First-principles data

Crystal	Space group	Case	experiment	Method	Remark	Result
(112̄0)-oriented VTiCN surface	R3m, rhombohedral	7.3 Å thin film	-	DFT-LDA	-	surface formation energy 3.40 J/m²
(112̄0)-oriented LaAlH₆ surface	R3̄m, rhombohedral	9.7 Å thin film	-	PET-OMAD-S (machine-learned potential)	-	surface formation energy 0.25 J/m²
(112̄0)-oriented Li₄Mg₂AuGa surface	R3m, rhombohedral	4.6 Å thin film	-	GGA-PBE	-	theoretical band gap 0.00 eV
Ge	P6₃/mmc, hexagonal	-	-	r²SCAN+SOC	-	N(E) within ~0.2 eV of EF 0.415 states/eV per atom; mean carrier speed at the Fermi energy 13.03 10⁵ m/s
ordered Sn₀.₅Ge₀.₅Si₂N₄	Pm, monoclinic	v_{N}⁰ (site 3 of 8), 28-site supercell	-	GGA-PBE	doubtful	theoretical max. energy gap near EF 0.569 eV
(111)-oriented Si surface	-	film thickness: 12.6 Å, termination: H	bulk Si (Fd-3m): band gap = 1.11 eV (300 K)	HSEsol	-	theoretical band gap 1.57 eV
InGaNAs	P3m1	neutral Cu interstitial, 36-atom cell, from the pure elements	-	r²SCAN	-	formation energy 1.75 eV
ilmenite-type ZnGeO₃	-	Cr_{Ge}, doped with 25% chromium	-	PBEsol+U	-	theoretical max. energy gap near EF 1.648 eV; theoretical gap between the highest occupied and lowest unoccupied levels 0.000 eV
(111)-oriented Mg₃P₂ surface	Pn3̄m, cubic	13.8 Å thin film	-	PW91	-	EA 2.86 eV
(100)-oriented HInO₂ surface	Pmn2₁, orthorhombic	8.3 Å thin film	-	r²SCAN	-	EA 4.41 eV
CoTi	Pm3̄m, cubic	-	-	GGA-PBEsol	-	mean carrier speed at the Fermi energy 3.224 10⁵ m/s; maximum site-projected spin moment 0.750 Bohr magnetons
(112̄0)-oriented Cs₂PtCl₃I₃ surface	R3m, rhombohedral	4.0 Å thin film	-	SevenNet-l3i5 (machine-learned potential)	-	surface formation energy 0.04 J/m²
YAl₂Si₂	P3̄m1, trigonal	-	-	WC	-	density of states at the Fermi level 0.317 states/eV per atom
(110)-oriented chalcopyrite AgGaTe₂ surface	-	6.7 Å thin film	-	GGA-PBEsol	-	surface formation energy 0.30 J/m²
CuMnSb	I-4m2	-	CuMnSb (cubic half-Heusler, F-43m): ordered moment = 3.9 μB (for Mn)	r²SCAN	-	N(E) within ~0.4 eV of EF 0.181 states/eV per atom; maximum site-projected spin moment 4.108 Bohr magnetons
hexagonal CdSe	-	-	volume = 28.05 Å³/atom (diffraction)	GGA-PBEsol	-	volume per atom 28.3 Å³ per atom
InSc₂N₃	P3m1, trigonal	O_{N} (next to 4 Sc), doped with 8.33% oxygen	-	vdW-DF	doubtful: the moment doesn't fit the electron count, so bands are partly filled on this k-mesh	total spin magnetic moment of the cell 0.778 Bohr magnetons; maximum site-projected spin moment 0.133 Bohr magnetons
MgHgS2	P4/mmm	(110) surface, 13.6 Å film	-	r²SCAN	-	surface formation energy 0.33 J/m²
(112̄0)-oriented InScO₃ surface	R3c, rhombohedral	8.1 Å thin film	-	r²SCAN	-	EA 4.26 eV
Si₂GeO₆	C222, orthorhombic	-	-	r²SCAN+D3(BJ)	-	volume per atom 14.4 Å³ per atom
(010)-oriented Al₃P₂As surface	Imm2, orthorhombic	5.9 Å thin film	-	GGA-PBE	-	EA 5.12 eV
tetragonal zircon BiVO4	I41/amd	(110) surface, 7.7 Å film	-	PET-OMat-S (machine-learned potential)	-	surface formation energy 0.51 J/m²
BaGa₅	P6/mmm, hexagonal	-	-	DFT-LDA	doubtful	N(E) within ~0.4 eV of EF 0.426 states/eV per atom
(0001)-oriented hexagonal MoSi₂ surface	-	8.8 Å thin film	-	GGA-PBEsol	-	mean nearest-neighbour (NN) spacing 2.492 Å; distance between the top and bottom atomic planes of the slab 6.647 Å; shortest interatomic distance d_min 2.433 Å
TiSi4C5	R3m	neutral Si-on-Ti antisite, 40-atom cell, from the pure elements	-	DFT-LDA	doubtful: it includes the strain energy of another functional's geometry	formation energy -0.10 eV
RuIrCo	P3m1, trigonal	v_{Ir}⁰, 27-atom cell, chemical potentials of the pure elements	-	r²SCAN	doubtful: it includes the strain energy of another functional's geometry	formation energy 1.83 eV
InGa₂Al₃As₅P	Cm, monoclinic	-	-	GGA-PBEsol	-	electron effective mass m* 0.12 m_0
Ba2ZnTeO6	I4/mmm	Y substituting for Ba, 1 in 6	-	GGA-PBEsol	-	substitutional energy -0.68 eV
(110)-oriented chalcopyrite AgGaS₂ surface	-	12.0 Å thin film	-	PET-OMAD-S+D3(BJ) (machine-learned potential)	-	surface formation energy 0.68 J/m²
Au	-	-	Poisson's ratio = 0.42 (fcc, as drawn), longitudinal speed of sound = 3240 m/s (293 K, hard drawn), transverse speed of sound = 1.225 km/s (cubic, 0 K), Debye temperature = 165 K (fcc)	r²SCAN	-	Hill-averaged Poisson ratio 0.440; longitudinal sound velocity vl (polycrystalline) 3.095 km s⁻¹; transverse sound velocity vt of the polycrystalline aggregate 1.013 km s⁻¹; Debye temperature (elastic) 132.0 K
TiTa2N3	I4/mmm	(001) surface, 6.5 Å film	-	vdW-DF-cx	-	theoretical band gap 0.00 eV
CoPtSi₂	Pmc2₁, orthorhombic	-	-	MACE-MPA-0 (machine-learned potential)	-	VRH shear modulus G 84.88 GPa; isotropic Young's modulus in the Voigt–Reuss–Hill (VRH) scheme 221.2 GPa; Hill-averaged Poisson ratio 0.303; longitudinal sound velocity vl (polycrystalline) 5.598 km s⁻¹; transverse sound velocity vt of the polycrystalline aggregate 2.977 km s⁻¹; Debye temperature (elastic) 416.5 K